First-principles data

According to r2SCAN + SOC, electron carriers in B3 Ba2 O9 Sc1 Zn1 [#2] has a Seebeck coefficient (1e+18 cm⁻³ doping, 600 K) of -540 μV K⁻¹, a Seebeck coefficient (1e+19 cm⁻³ doping, 600 K) of -344 μV K⁻¹, a Seebeck coefficient (1e+20 cm⁻³ doping, 600 K) of -161 μV K⁻¹ and a Seebeck coefficient (1e+21 cm⁻³ doping, 600 K) of -34 μV K⁻¹.
According to r2SCAN+rVV10, Cu1 K2 P1 [#63] (at 300 kelvin) has a median free path of the heat carriers of 11 nm, a v_median of heat-carrying phonons of 2.3 km s⁻¹ and a median lifetime of the phonons responsible for heat conduction of 4.6 ps.
According to r2SCAN, Cu8 O7 [#119] has a heat of formation of -0.6 eV atom⁻¹.
In the lab, PbReO4Cl (Pmn21) shows a volume of 17.10 Å³/atom (173 K, diffraction). According to r2SCAN, PbReO4Cl [Pmn21] has an average volume per atom of 17 Å³/atom.
At the r2SCAN+rVV10 level, Ca1 Sr1 Te4 [#125] (at 300 kelvin) shows a median free path of the heat carriers of 20 nm, a v_median of heat-carrying phonons of 2.0 km s⁻¹ and a median lifetime of the phonons responsible for heat conduction of 9.6 ps.
According to r2SCAN and HSE06, Cu2 Ga1 Gd1 O7 Sr2 [#46] has a C44 of 68.4 GPa, a C55 of 51.0 GPa and a C66 of 54.8 GPa.
According to r2SCAN, Pd1 Ru1 Sb2 Zr2 [#122] has a C11 of 218 GPa, a C12 of 101 GPa, a C13 of 101 GPa, a C33 of 223 GPa, a C44 of 67.3 GPa and a C66 of 65.4 GPa.
At the r2SCAN + SOC level, hole transport in Cu1 Ge1 In1 Se4 [#82] (remark: The undoped crystal's own electrons and holes change the coefficient by 10 μV/K or more up to 10¹⁸ per cm³ at 900 K, and the second set's often at heavier doping and lower temperature too. Those values hang on the gap, and on giving electrons and holes the same relaxation time. r2SCAN usually makes a gap too narrow. HSE06 gives these bands a gap of 1.64 eV) shows a largest ratio of power factor to scattering time at 300 K with a thermopower of at least 100 μV/K in magnitude of 17 ×10¹⁰ W/(m K² s).
According to r2SCAN+rVV10, Al1 Cu1 Te4 Zn2 [#121] (at 300 kelvin) has a cubic-to-harmonic force ratio in percent at classical thermal displacements of 21, a % of heat-carrying phonon scattering from 4ph processes of 17 and a coherences' conductivity κC as a percentage of total lattice thermal conductivity of 1.
At the HSE06 + SOC level, electron carriers in Ba2 Bi4 Ca3 [#14] shows a Seebeck coefficient (1e+18 cm⁻³ doping, 900 K) of 135 μV K⁻¹, a Seebeck coefficient (1e+19 cm⁻³ doping, 900 K) of 97 μV K⁻¹, a Seebeck coefficient (1e+20 cm⁻³ doping, 900 K) of -185 μV K⁻¹ and a Seebeck coefficient (1e+21 cm⁻³ doping, 900 K) of -129 μV K⁻¹.
According to r2SCAN, K2Mg(SO4)2·6H2O [P21/c] has a potassium phonon band centre of 108 cm⁻¹, a magnesium phonon band centre of 323 cm⁻¹, a hydrogen phonon band centre of 1711 cm⁻¹, a sulfur phonon band centre of 672 cm⁻¹ and an oxygen phonon band centre of 453 cm⁻¹.
According to r2SCAN+U, Mn3 O6 W1 [#146] has a specific heat cv at 298 K of 0.445 J/(g K).
According to r2SCAN+U, huntite-type LaFe3(BO3)4 has a lanthanum phonon band centre of 124 cm⁻¹, an iron phonon band centre of 248 cm⁻¹, a boron phonon band centre of 886 cm⁻¹ and an oxygen phonon band centre of 496 cm⁻¹.
According to r2SCAN, HfSnO4 [I41md] (at 600 K) has a median free path of the heat carriers of 28 nm, a v_median of heat-carrying phonons of 3.2 km s⁻¹ and a median lifetime of the phonons responsible for heat conduction of 8.2 ps.
According to r2SCAN + SOC, electron carriers in As4 Hf1 Pd4 Ti1 Zr1 [#6] (remark: The undoped crystal's own electrons and holes change the coefficient by 10 μV/K or more up to 10²⁰ per cm³ at 300 K, up to 10²¹ at 600 K and up to 10²¹ at 900 K, and the second set's often at heavier doping and lower temperature too. Those values, of which some even have their sign reversed, hang on the overlap, and on giving electrons and holes the same relaxation time. r2SCAN can close a real gap. HSE06 gives these bands no gap) has a Seebeck coefficient (1e+18 cm⁻³ doping, 900 K) of 24 μV K⁻¹, a Seebeck coefficient (1e+19 cm⁻³ doping, 900 K) of 23 μV K⁻¹, a Seebeck coefficient (1e+20 cm⁻³ doping, 900 K) of 17 μV K⁻¹ and a Seebeck coefficient (1e+21 cm⁻³ doping, 900 K) of -29 μV K⁻¹.
According to r2SCAN, As3 O9 Y1 [#9] (remark: signs depend on the cell's orientation) has a lattice contribution to the linear electro-optic coefficient r42 of -0.82 pm/V, a lattice contribution to the linear electro-optic coefficient r23 of -0.81 pm/V, a lattice contribution to the linear electro-optic coefficient r33 of 0.65 pm/V, a lattice contribution to the linear electro-optic coefficient r11 of -0.53 pm/V, a lattice contribution to the linear electro-optic coefficient r13 of 0.64 pm/V and a lattice contribution to the linear electro-optic coefficient r62 of 0.39 pm/V.